Computed values

[DFT-LDA] BaScGeH (#187): G_H = 30.55 GPa, Young's modulus (Voigt–Reuss–Hill average) = 77.31 GPa, ν_VRH = 0.265, polycrystalline longitudinal sound velocity = 4.365 km s⁻¹, polycrystalline shear wave velocity = 2.467 km s⁻¹, Debye temperature derived from elastic moduli = 295.3 K
[GGA-PBEsol] TaNbN2 (#187), cell parameters taken from TaNbC2 (remark: doubtful): density of states within about 0.2 eV of the Fermi energy = 0.091 states/eV per atom
[vdW-DF-cx] B2 MgAu (#221), under uniaxial strain of -0.8% in the [001] direction: volume = 17.4 Å^3/atom [experiment: unstrained MgAu (Pm-3m): volume 17.48 Å³/atom (diffraction)]
[GGA-PBEsol] RhAl3 (Pm-3m): bulk modulus K = 147 GPa
[BLYP] niobium monocarbide (NbC) (#194), cell parameters taken from NbN (remark: doubtful): mean magnitude of the group velocity on the Fermi surface = 4.017 10⁵ m/s
[GGA-PBEsol] K2SrC2O6 (#166): lowest optical phonon frequency at Γ (imaginary shown as negative) = 63.12 cm⁻¹, mean clamped-ion dielectric constant = 2.549, long-wavelength index of refraction (isotropic average) = 1.597, birefringence Δn (n_e − n_o) = -0.163
[GGA-PBEsol] MgCdSe2 (#160), cell parameters taken from MgZnSe2 (remark: without LO-TO splitting): highest Γ-point phonon frequency = 328 cm⁻¹
[GGA-PBEsol] InGaN2 (#160), under uniaxial strain of +3.6% in the [0001] direction: calculated band gap = 0.00 eV [experiment: In0.5Ga0.5N (alloy, wurtzite, P63mc): band gap 1.75 eV (film, 295 K, optical absorption)]
[GGA-PBE] TaReMoP3 (#174): density of states within about 0.2 eV of the Fermi energy = 0.350 states/eV per atom
[GGA-PBEsol] hexagonal tungsten carbide (#187), +2.25% biaxial (10-10) strain at constant perpendicular cell length (remark: without LO-TO splitting): highest Γ-point phonon frequency = 582 cm⁻¹
[GGA-PBEsol] Ta3HfC4 (Pm-3m): bulk modulus K = 322 GPa
[DFT-LDA] Sb2Al2P3As (P3m1): volume = 24.4 Å^3/atom